When MoN (P63mc) is measured, the volume is 10.01 Å³/atom (diffraction). MACE-MPA-0 (machine-learned potential) gives molybdenum mononitride in Pm-3m an average volume per atom of 12.0 Å³ per atom.
LDA predicts that antimony selenobromide in P3m1 has an average volume per atom of 28.1 Å³ per atom.
GGA-PBEsol gives SnPdNi4 in P-1 an average volume per atom of 12.5 Å³ per atom.
r2SCAN+D3(BJ) gives PtTiSe3Te in Cm an average volume per atom of 22.9 Å³ per atom.
PET-OMat-S (machine-learned potential) gives NiNbSi in Pnma an average volume per atom of 13.6 Å³ per atom.
HSE predicts that NaLiO2 in Cm has an average volume per atom of 10.3 Å³ per atom.
r2SCAN+D3(BJ)-ATM gives Ta2Zr4C5 in C2/m an average volume per atom of 13.4 Å³ per atom.
PET-OMat-S (machine-learned potential) predicts that Ba2SnTeS6 in Pmn21 has an average volume per atom of 27.6 Å³ per atom.
MACE-MPA-0 (machine-learned potential) gives CaCu4Al8 in I4/mmm an average volume per atom of 15.6 Å³ per atom.
r²SCAN gives TiMnPtAl in F-43m an average volume per atom of 13.6 Å³ per atom.
Measurements on V (Im-3m) find a volume of 13.94 Å³/atom (diffraction). r2SCAN+D3(BJ) gives vanadium in Im-3m an average volume per atom of 13.0 Å³ per atom.
r²SCAN predicts that RuNi5 in Pmmn has an average volume per atom of 11.2 Å³ per atom.
PET-OMat-S (machine-learned potential) predicts that Au3Mg2Ba in P4/mmm has an average volume per atom of 22.3 Å³ per atom.
r²SCAN gives TaTi2SiGe5 in C2 an average volume per atom of 15.5 Å³ per atom.
PET-MAD-S 1.6 (machine-learned potential) predicts that Ga3InAs2Sb2 in Fmm2 has an average volume per atom of 27.1 Å³ per atom.
HSE gives GaTlO2 in Ima2 an average volume per atom of 15.9 Å³ per atom.
MACE-MPA-0 (machine-learned potential) predicts that Ga3In2P4As in Imm2 has an average volume per atom of 23.7 Å³ per atom.
HSE predicts that Zn4CdS2Te3 in R3m has an average volume per atom of 26.4 Å³ per atom.
GGA-PBEsol predicts that ZrInF5 in Cm has an average volume per atom of 21.1 Å³ per atom.
HSE predicts that NiCoTi2Ge2 in Pmc21 has an average volume per atom of 13.5 Å³ per atom.
When SrS (Fm-3m) is measured, the volume is 27.27 Å³/atom (diffraction). GGA-PBEsol gives rock-salt SrS in Fm-3m an average volume per atom of 26.7 Å³ per atom.
r²SCAN predicts that Al2GaBP4 in P3m1 has an average volume per atom of 18.2 Å³ per atom.
LDA predicts that PtAu in Pmmn has an average volume per atom of 15.7 Å³ per atom.
HSE predicts that Sc8P4Se3S in Fmm2 has an average volume per atom of 19.1 Å³ per atom.